Computed values

DFT (r2SCAN) predicts that Tm5Al2Si (I4/mcm) has an atomic volume of 23.9 Å^3/atom.

DFT (r2SCAN) gives Mo<sub>4</sub>H<sub>3</sub> (P3m1, #156) a theoretical density of 9.42 g cm⁻³, a formation energy ΔE<sub>cp</sub> relative to the most competing phases of 108 meV per atom, a cohesive energy (E<sub>coh</sub>) of 4.11 eV per atom and a density of states at the Fermi level of 0.62 per eV per atom.

DFT (r2SCAN) gives AgPt<sub>3</sub>O<sub>6</sub> (R-3m, #166) a theoretical density of 9.98 g cm⁻³, a formation energy ΔE<sub>cp</sub> relative to the most competing phases of 143 meV per atom, a cohesive energy (E<sub>coh</sub>) of 4.11 eV per atom and a density of states at the Fermi level of 0.06 per eV per atom.

hybrid DFT (HSE06) predicts that SrZrN2 (P4/nmm) has an E<sub>form</sub> of -1.41 eV per atom.

DFT (r2SCAN) predicts that KNaCrO4 (P-1) (no spin) has an E<sub>form</sub> of -2.08 eV per atom.

r2SCAN+D4 predicts that ZnCN<sub>2</sub> (Cm, #8) has an E<sub>form</sub> of -0.13 eV per atom.

DFT (r2SCAN) gives TiMo (Imma) an E<sub>form</sub> of -0.11 eV per atom.

DFT (PBE) predicts that Cs<sub>3</sub>Pt<sub>3</sub>In (C2/m, #12) has an E<sub>form</sub> of -0.02 eV per atom.

PBEsol+DMFT at 1200 K, paramagnetic predicts that Ba<sub>2</sub>FeWO<sub>6</sub> (Fm-3m, #225) (double counting: following, kelvin: 1200) has a DMFT spectral gap in the paramagnetic state of 1.2 eV, a largest dynamically screened local magnetic moment along a single axis in the paramagnetic phase (DMFT) of 3.8 μ_B and a largest equal-time local moment along one axis in DMFT of 3.87 μ_B.

r2SCAN0 predicts that KTaF<sub>6</sub> (R-3, #148) has a theoretical band gap E<sub>g</sub> of 9.93 eV.

r2SCAN+rVV10 gives Li<sub>2</sub>Pt(OH)<sub>6</sub> (P312, #149) a theoretical density of 4.50 g cm⁻³, a formation energy ΔE<sub>cp</sub> relative to the most competing phases of 78 meV per atom and a cohesive energy (E<sub>coh</sub>) of 3.89 eV per atom.

r2SCAN+D4 gives Sb2OS2 (Pccn) a magnetic moment per atom of 0.00 μ_B/atom.

a Pourbaix diagram (r2SCAN+rVV10, with tabulated energies of ions and oxides) predicts that PbThF<sub>6</sub> (Pc, #7) (pH: 7) has a ΔG<sub>pbx</sub> (pH 7, 0.6 V) of 0.14 eV per atom, a proportion of atoms other than O and H forming aqueous or gaseous species at 0.6 V and pH 7 of 88 % and a V(O-containing solid products)/V(parent) at pH 7, E = 0.6 V of 0.4.

hybrid DFT (HSE06) gives K<sub>2</sub>CuRhBr<sub>6</sub> (Fm-3m, #225) a theoretical band gap E<sub>g</sub> of 1.02 eV.

r2SCAN+U predicts that CoTiF6 (R-3) has a theoretical density of 3.51 g cm⁻³ and a formation energy ΔE<sub>cp</sub> relative to the most competing phases of -47 meV per atom.

G0W0@r2SCAN predicts that K<sub>2</sub>B<sub>2</sub>S<sub>3</sub>O<sub>13</sub> (P1, #1) (start: r²SCAN) has a smallest direct energy gap from single-shot GW with r²SCAN orbitals and eigenvalues of 9.82 eV and a minimum direct gap minus fundamental gap from G0W0 on top of r2SCAN of 0.10 eV.